Calculated properties

Q: What does r2SCAN give for ZrWC (P3m1) (-0.75% biaxial strain in the (11-20) plane)?
A: The density of states within about 0.2 eV of the Fermi level is 0.336 states/eV per atom, the mean Fermi velocity is 2.289 10⁵ m/s, the energy relative to the unstrained cell is 2.448 meV/atom and the mean in-plane stress, positive in tension is -3.510 GPa.

Task: estimate the PBE result for sodium telluride (Na2Te) (No. 194).
Answer: volume 28 Å³/atom
In experiments on Na2Te (Fm-3m), the volume is 32.42 Å³/atom (diffraction).

Q: What does r2SCAN+D3(BJ) give for calcium hexaboride (CaB6) (No. 221) (ε_[001] = -2.25%, uniaxial)?
A: The energy relative to the unstrained cell is 7.514 meV/atom and the uniaxial stress, positive in tension is -10.80 GPa.

Task: estimate the LDA result for alpha-manganese monosulfide (remark: not the ground state).
Answer: net moment 1.7 μB/atom

Q: What does PBEsol give for ordered GeZnSe0.5Te1.5 (No. 123) (remark: doubtful)?
A: The density of states within about 0.2 eV of the Fermi level is 0.230 states/eV per atom.

Q: What does PBEsol give for rutile TiO2 (P42/mnm) (+2.4% biaxial strain in the (001) plane)?
A: The strain normal to the (001) plane is -1.383 %.

Task: estimate the PBE result for Rb2ZnSeSO6 (R-3m).
Answer: calculated smallest direct gap 3.476 eV

Task: estimate the PBE result for Al5 In1 O12 W1 (No. 1).
Answer: lattice constant a 5.658 Å, lattice constant b 5.793 Å, lattice constant c 6.050 Å, density 5.493 g/cm³ and mean distance to the nearest neighbour 1.895 Å

Task: estimate the PW91 result for 21R-SiC (R3m).
Answer: calculated smallest direct gap 2.977 eV
Experimentally, SiC (3C, F-43m) has a smallest direct gap of 6.0 eV (298 K).

Q: What does GLLB-SC give for BaSrTi2O6 (P4/mmm) (on the lattice of BaSrHf2O6) (remark: doubtful)?
A: The hole mass (harmonic mean over directions) is 1.533 m_e.

Task: estimate the MACE-MPA-0 (machine-learned potential) result for ordered PbHf0.5Ti0.5O3 (No. 38).
Answer: energy of formation -2.6 eV/atom

Task: estimate the MACE-MPA-0 (machine-learned potential) result for Al1 La1 O6 Sc2 (No. 146).
Answer: bulk modulus 148 GPa

Task: estimate the r2SCAN result for Ni3C (Pnma) (+1.2% uniaxial strain along [001]).
Answer: volume 9 Å³/atom

Task: estimate the PBEsol result for O7 Sr3 Ti1 Zr1 (No. 107).
Answer: energy of formation -3.2 eV/atom

Task: estimate the CHGNet 0.3.0 (machine-learned potential) result for Cu1 Ge1 In2 O6 (No. 187) (biaxially strained by +1.5% in the (11-20) plane).
Answer: energy relative to the unstrained cell 0.510 meV/atom and mean in-plane stress, positive in tension 0.776 GPa

Q: What does PBEsol give for F1 N1 Ni2 (No. 160) (remark: doubtful)?
A: The energy of formation is -0.3 eV/atom.